DFT results

PtRh2Ru [I-4m2] by r²SCAN+SOC → V/N 14.0 Å³ per atom
PbMgSe2 [C2/m] by PET-OMat-S (machine-learned potential) → V/N 25.7 Å³ per atom
In5NP4 [R3m] by r²SCAN+D3(BJ)-ATM → V/N 23.4 Å³ per atom
CuPd2Sc [I4/mmm] by PBEsol → V/N 14.8 Å³ per atom
VTa3 [Fm-3m] by MACE-MPA-0 (machine-learned potential) → V/N 17.0 Å³ per atom
Ga2CuAgTeSe3 [P1] by r²SCAN → V/N 24.7 Å³ per atom
WSrO4 [I4_1/amd] by HSE06 → V/N 17.1 Å³ per atom
InNiLu [P-62m] by MACE-MPA-0 (machine-learned potential) → V/N 19.5 Å³ per atom
MoTaTi4Zr2Ge4 [I4mm] by PET-MAD-S 1.6 (machine-learned potential) → V/N 16.9 Å³ per atom
Rh2Pt5 [C2/m] by PBEsol → V/N 14.6 Å³ per atom
MoTa3 [P2_1/m] by PET-OMat-S (machine-learned potential) → V/N 17.6 Å³ per atom
AgSbGa2S5 [P3m1] by rev-vdW-DF2 → V/N 22.0 Å³ per atom
AlPtTa [F-43m] by r²SCAN+SOC → V/N 18.3 Å³ per atom
Ag2Se [Pnma] by PET-OMAD-S (machine-learned potential) → V/N 19.4 Å³ per atom [observed: Ag2Se (P212121): volume = 19.86 Å³/atom (290 K, diffraction)]
Ga2Ni4ZrSc [Amm2] by PET-OMat-S (machine-learned potential) → V/N 14.6 Å³ per atom
V2K2H3FCl4 [Fmmm] by PBEsol → V/N 18.2 Å³ per atom
WTa3C2N2 [Pmm2] by r²SCAN → V/N 10.9 Å³ per atom
Ni4Pd2Pt [R3m] by PBEsol → V/N 12.5 Å³ per atom
PdLaSi [I4_1md] by PET-OMAD-S (machine-learned potential) → V/N 21.6 Å³ per atom
Hg3Zn3Se4Te2 [Cm] by MACE-MPA-0 (machine-learned potential) → V/N 29.1 Å³ per atom
Zn3Ni2V [P4/mmm] by PBEsol → V/N 12.0 Å³ per atom
Ga5P4As [I-4m2] by MACE-MPA-0 (machine-learned potential) → V/N 21.4 Å³ per atom
Pt3IrB8 [Fmm2] by PET-OMAD-S (machine-learned potential) → V/N 9.7 Å³ per atom
Ge4Sb2Te5Se [Pm] by rVV10 → V/N 30.9 Å³ per atom
Mo [Im-3m] by AM05 → V/N 15.2 Å³ per atom [observed: volume = 15.57 Å³/atom (diffraction)]
NiRbCsCl5 [Imm2] by SOGGA → V/N 29.7 Å³ per atom
AlGa4Ir [I4/mcm] by OFR2 → V/N 16.3 Å³ per atom
In2Sc4LuY3N10 [C2] by r²SCAN → V/N 12.9 Å³ per atom
AgBC4P4 [P-43m] by LDA → V/N 26.8 Å³ per atom
PbCdAsSb [I2_12_12_1] by r²SCAN → V/N 33.2 Å³ per atom
Ti2C [Pnma] by SevenNet-l3i5 (machine-learned potential) → V/N 13.3 Å³ per atom
RuPb2 [I4/mcm] by SevenNet-l3i5 (machine-learned potential) → V/N 22.6 Å³ per atom